First-principles data

Within r²SCAN+rVV10, rubidium fluosilicate (space group Fm-3m) is found to have a pressure coefficient of the mean refractive index of 12.51 10⁻³ per GPa, a maximum stress-optic coefficient of 2.39 per TPa, a maximum acousto-optic figure of merit M2 for longitudinal waves of 3.70 10⁻¹⁵ s³/kg and a Brillouin figure (n⁷p²/ρv)_max of 53.0 10⁻⁹ m² s/kg.
Within r²SCAN+rVV10, H3F6N (space group P21) is found to have a formation energy per atom of -1.2 eV/atom.
cadmium thiogallate (CdGa2S4) was studied in r²SCAN, where its formation energy per atom equals -0.8 eV/atom.
In experiments on Mo3Si (Pm-3n), the volume is 14.61 Å³/atom (diffraction). A15 Mo3Si (space group Pm-3n) was studied in r²SCAN, where its volume per atom equals 15 Å3/atom.
RuCeP (space group I41md) was studied in GGA-PBE, where its formation energy per atom equals -1.0 eV/atom.
PdCaGeSi2 (space group I4mm) was studied in GGA-PBEsol, where its density equals 5.06 g/cm^3 and its Fermi-level density of states equals 0.30 per eV per atom.
SrTe2O6 (space group P3) was studied in TASK, where its calculated energy difference ΔEg between the smallest direct and fundamental band gaps in TASK equals 0.22 eV.
Within HSE06+D3, ordered HgI1.5Cl0.5 (space group C2) is found to have a calculated energy band gap of 2.3 eV.
Within HSE06, of the electrons alone, at long wavelengths, CaFe2O4-type strontium yttrium oxide is found to have an optical index n of 1.916 and a birefringence magnitude of 0.044.
Within r²SCAN, Pd6SiAs2 (space group P-62m) is found to have a net spin moment of 0.0 μ_B/atom.
PtGeTe (space group P213) was studied in r²SCAN, where its volume per atom equals 21 Å3/atom.
Within r²SCAN with independent particles and G0W0's gap, at long wavelengths, MoTaKO6 (space group R3m) (gap: G0W0, wavelength: 285, thickness: 500) is found to have a zero-frequency IPA refractive index n(0) of 2.31 and a zero-frequency birefringence at the independent-particle level of 0.084.
NaBiTi2O6 (space group P21) was studied in r²SCAN, where its net spin moment equals 0.0 μ_B/atom.
Within r²SCAN+rVV10, ScTlS2 (space group R-3m) is found to have a volume per atom of 23 Å3/atom.
barium chloroplatinate (space group R-3m) was studied in r²SCAN, where its minimum direct band gap in r2SCAN (starting point of the model) equals 1.77 eV.
Ti2InNaO6 (space group Pmc21) was studied in r²SCAN, where its volume per atom equals 11 Å3/atom.
Within r²SCAN, BeMgK2F6 (space group Fm-3m) is found to have an εs of 12.
SrSnS3 (space group Pnma) was studied in r²SCAN, where its volume per atom equals 23 Å3/atom.
Within r²SCAN, Zr2Be3Si (space group Pmmn) is found to have a bulk resistivity at room temperature of 24 μΩ-cm.
MoO2Cl2·H2O (space group P21/m) was studied in r²SCAN, where its density equals 2.87 g/cm^3 and its cohesive energy per atom equals 4.09 eV/atom.
Within DD-r²SCANH with spin-orbit coupling, Nb2NaRbO6 (space group Amm2) is found to have a calculated energy band gap of 4.3 eV.
Within r²SCAN, Rh6NbZr (space group P63/mmc) is found to have a net transport spin polarization along the majority-spin direction of 0.0 %, a smallest unscreened plasma frequency for any polarisation direction of 4.65 eV, a plasma frequency maximized over polarization directions of 4.81 eV, an electron mean free path–resistivity product λρ_0 of 10.1 10⁻¹⁶ Ω m², a best-axis resistivity scaling figure of merit ρ0 × λ of 9.5 10⁻¹⁶ Ω m² and a resistivity–mean free path product along the least favorable axis of 10.5 10⁻¹⁶ Ω m².
Within HSE, SnGaSrH (space group P3m1) is found to have a calculated energy band gap of 0.9 eV.
potassium tetracyanopalladate(II) (space group P-1) was studied in HSE, where its εs equals 4.